First-principles data

According to MACE-MPA-0+D3(BJ) (machine-learned potential), CsPbFBr2 (P4/mmm) has an atomic volume of 36 A^3/atom.

According to GFN1-xTB (tight binding), InAl5P3As3 (Cm, No. 8) has an atomic volume of 22 A^3/atom.

According to PBE, NiCuAl2 (P4/mmm, No. 123) (+4.5% biaxial strain parallel to (001)) has an atomic volume of 13 A^3/atom.

At the PBE level, SrNb3S6 (R3m, No. 160) shows an atomic volume of 20 A^3/atom.

At the PBEsol level, TaTi3Si8 (Pmm2, No. 25) shows an atomic volume of 14 A^3/atom.

According to MACE-MPA-0 (machine-learned potential), BaAl2ZrO6 (R32, No. 155) (at p = 4 GPa) has an atomic volume of 11 A^3/atom.

According to MACE-MPA-0 (machine-learned potential), SnSi4C5 (R3m, No. 160) ([0001] axis strained uniaxially by -0.8%) has an atomic volume of 12 A^3/atom.

In the lab, CrSb (P63/mmc) shows a volume of 19.88 Å³/atom (diffraction). According to PBEsol, NiAs-type chromium antimonide (P63/mmc, No. 194) has an atomic volume of 19 A^3/atom.

Measurements on TaO2 (I41/a) at ambient pressure find a volume of 11.31 Å³/atom (diffraction). At the PBE level, tantalum dioxide (Fm-3m, No. 225) (at p = 6 GPa) shows an atomic volume of 10 A^3/atom.

At the SevenNet-l3i5 (machine-learned potential) level, Y2AlGaN4 (Pm, No. 6) shows an atomic volume of 15 A^3/atom.

In the lab, BaFe2P2 (I4/mmm) shows a volume of 18.35 Å³/atom (diffraction). According to PET-OMat-S (machine-learned potential), BaFe2P2 (I4/mmm, No. 139) has an atomic volume of 18 A^3/atom.

As measured, ZnS (P63mc) has a volume of 19.76 Å³/atom (10-layer polytype, diffraction). According to PET-MAD-S 1.6+D3(BJ) (machine-learned potential), 10H-zinc sulphide (P63mc, No. 186) has an atomic volume of 19 A^3/atom.

At the PBE+D3(BJ) level, VWS4 (P-6m2, No. 187) (at p = 1 GPa) shows an atomic volume of 17 A^3/atom.

According to rigid-ion Morse (force field), SnSiO4 (Pmn21) (+0.5% biaxial strain in the (001) plane) has an atomic volume of 10 A^3/atom.

According to PBE+D3, GaAl2As3 (P3m1) has an atomic volume of 23 A^3/atom.

At the SevenNet-l3i5+D3(BJ) (machine-learned potential) level, Zn4GeSiO8 (I-4, No. 82) shows an atomic volume of 12 A^3/atom.

At the PET-OMat-S (machine-learned potential) level, ZrTiSi2 (Pmn21, No. 31) (-1.2% biaxial strain parallel to (001)) shows an atomic volume of 16 A^3/atom.

According to PBE, CrVF6Cl2 (Fm-3m, No. 225) has an atomic volume of 13 A^3/atom.

According to LDA, NbHfS4 (P-3m1, No. 164) has an atomic volume of 19 A^3/atom.

According to RPBE, TaNiAl2 (I4/mmm) (at 4.5 GPa) has an atomic volume of 15 A^3/atom.

As measured, unstrained Cu2Sb (P4/nmm) has a volume of 16.28 Å³/atom (diffraction). According to r2SCAN, cuprostibite (dicopper antimonide) ([110] axis strained uniaxially by -0.5%) has an atomic volume of 16 A^3/atom.

According to PET-OMAD-S (machine-learned potential), In2BAs3 (P3m1, No. 156) has an atomic volume of 23 A^3/atom.

According to MACE-MPA-0 (machine-learned potential), AgCuGa2Se4 (I-4, No. 82) ([110] axis strained uniaxially by -2.25%) has an atomic volume of 24 A^3/atom.

According to PBEsol, NaCd (Pmmn, No. 59) ([100] axis strained uniaxially by +2.4%) has an atomic volume of 24 A^3/atom.

At the PET-OMat-S (machine-learned potential) level, CdHg5Te6 (C2) (+2% biaxial strain in the (001) plane) shows an atomic volume of 35 A^3/atom.

In the lab, unstrained TiGe2 (Fddd) shows a volume of 15.97 Å³/atom (diffraction). According to PET-OMat-S (machine-learned potential), TiSi2-type titanium digermanide (-2.25% biaxial strain parallel to (001)) has an atomic volume of 16 A^3/atom.

At the MACE-MPA-0+D3(BJ) (machine-learned potential) level, MgCd2ZnO4 (Cm, No. 8) shows an atomic volume of 14 A^3/atom.

According to PBE, KCuMoN2 (P-4m2, No. 115) has an atomic volume of 17 A^3/atom.

In experiments on MgO (Fm-3m) at ambient pressure, the volume is 9.28 Å³/atom (77 K, diffraction). At the PBEsol+D3 level, wurtzite magnesia (at p = 1.5 GPa) shows an atomic volume of 11 A^3/atom.

According to PBE, HfNF (P-1, No. 2) (+2% biaxial strain parallel to (001)) has an atomic volume of 14 A^3/atom.

At the PBE level, KPb2PCl2 (P-6m2, No. 187) (at p = 8 GPa) shows an atomic volume of 25 A^3/atom.

At the PET-MAD-S 1.6 (machine-learned potential) level, Mg5S4Se (R3m, No. 160) shows an atomic volume of 23 A^3/atom.